Calculated properties

DFT (r2SCAN) predicts that Cr3 S12 Sc2 (space group C2/m) has a formation energy from the elements of -0.92 eV per atom.
r2SCAN+rVV10 predicts that AuSbS2 (space group P21/m) has a magnetic moment per atom of 0.00 μB/atom.
DFT (r2SCAN) gives Ba3 F4 P2 (space group P4/mmm) a G of 22 GPa and a Young's modulus of 57 GPa.
r2SCAN+rVV10 predicts that Al3 Se6 Y1 (space group C2/c) has a computed Eg^dir of 2.47 eV.
DFT (r2SCAN) gives a (113) slab of Fe1 Pd6 Tm1 (space group P4/mmm) a surface energy of 1.66 J/m2.
DFT (r2SCAN) gives Ti4Mo2Mn7 (space group R-3m) a G of 87 GPa and a Young's modulus of 204 GPa.
DFT (r2SCAN) gives Na2OsF7 (space group P21/c) a cell volume per atom of 15.2 Å3/atom.
r2SCAN+D4 predicts that a (031) slab of Sb (space group Imma) has a surface energy of 0.35 J/m2.
r2SCAN+rVV10 predicts that Ge1 O7 Ta2 (space group Pnma) has a cell volume per atom of 12.2 Å3/atom.
r2SCAN+rVV10 gives Ni3SnTe4 (space group C2/m) a theoretical density of 7.92 g/cm³, an energy above the lowest-energy combination of other phases of 33 meV/atom, a cohesive energy of 3.76 eV per atom and an electronic density of states at the Fermi level N(EF) of 0.54 per eV per atom.
the learned potential PET-MAD, at its own relaxed structure and not DFT's gives As2 Ba1 Ga2 (space group P2_1/c) a MLIP-relaxed volume of 25.88 Å3/atom, an E_f (MLIP energies, MLIP-relaxed geometries) of -0.808 eV per atom and an energy relative to competing phases from a machine-learning potential at its own optimized geometries of -21 meV/atom. Experiment gives As2 Ba1 Ga2 (P21/c) a volume of 25.62 Å³/atom (200 K, diffraction).
DFT (r2SCAN) gives Fe5 Pd6 Pt7 (space group Pmm2) a computed band-gap energy of 0.00 eV.